Simulation summary

- fcc argon: HSE06+D3 (remark: doubtful: the result may have an error that comes from the set-up or the analysis) modulus of elasticity (Hill average) 2.92 GPa, elastic stiffness constant C11 4.92 GPa, elastic stiffness constant C12 3.68 GPa; vs measured: Young's modulus 2.6 GPa (solid, 76.8 K, Hill average of single-crystal elastic constants), C11 4.24 GPa (fcc, 10 K), C12 1.49 GPa (fcc, single crystal, 82 K, Brillouin scattering)
- Hf3Rh4Ni in P4/mmm, on the lattice of Ti3Rh4Ni: DFT (LDA) (remark: doubtful: the average over energy may be far from the value at the Fermi level itself, and can even change the other way) density of states within about 0.2 eV of the Fermi energy 0.433 states/eV per atom
- SnPbGe4Si10 in Amm2, +1.5% biaxial strain in the (010) plane: DFT-r2SCAN atomic volume 23.0 Å3/atom
- Ba2LaSbO6 in R-3, -1.5% biaxial strain in the (0001) plane, other dimensions held: DFT-PBEsol conduction-band effective mass 0.64 m_e
- MgCdZn2O4 in P3m1: DFT-r2SCAN a 3.317 angstrom, unit-cell edge length c 10.84 angstrom, density 5.328 g/cc, average nearest-neighbor distance 1.991 angstrom
- BaSrHfS4 in Cmmm: DFT-HSE06 density 4.724 g/cc, average nearest-neighbor distance 2.632 angstrom, a 6.966 angstrom, lattice parameter b 15.41 angstrom, unit-cell edge length c 6.967 angstrom
- ordered Cd0.5Mg0.5Se in P3m1, +3.6% [11-20]/[1-100] shear strain: LAK calculated band gap 2.07 eV
- D019 Fe3Ga in P63/mmc: DFT-r2SCAN density of states within about 0.2 eV of the Fermi energy 0.487 states/eV per atom, spin polarisation near the Fermi level -31.74 %, largest local spin magnetic moment μ_spin 2.504 Bohr magnetons; vs measured: Fe3Ga (Fm-3m): ordered moment 1.7 μB (for Fe)
- Hf3SnS5Se3 in P3m1: rev-vdW-DF2 hole conductivity effective mass (directional harmonic mean) 0.608 m_e
- CuMnZrS4 in Imma: DFT-PBEsol formation energy from the elements -0.96 eV per atom
- Sc5Pt4Mg in P4/mmm, lattice parameters set to Sc5Pt4Zn values: DFT-r2SCAN density of states within about 0.2 eV of the Fermi energy 0.544 states/eV per atom
- BaAu2Al2 in P4/nmm, at p = 1 GPa: DFT-r2SCAN a 4.600 angstrom, unit-cell edge length c 10.57 angstrom, density 8.689 g/cc, average nearest-neighbor distance 2.812 angstrom, minimum distance from Au to its nearest neighbors 2.628 angstrom, maximum distance from Au to its first-shell neighbors 2.692 angstrom
- MgAl2GeO6 in P-3m1: DFT-r2SCAN calculated direct band gap 0.577 eV
- FeSe4 in C2/m: DFT-PBEsol formation energy from the elements -0.18 eV per atom
- Ta2FeZn in P4/mmm: MACE-MPA-0 (machine-learned potential) (remark: without LO-TO splitting) ω_max(Γ) 171 cm⁻¹
- VCrNi12In2 in I4/mmm: DFT-r2SCAN density 9.162 g/cc, average nearest-neighbor distance 2.481 angstrom, a 5.115 angstrom, unit-cell edge length c 14.37 angstrom, ⟨dNN⟩ (Cr site, 12-fold coordination) 2.496 angstrom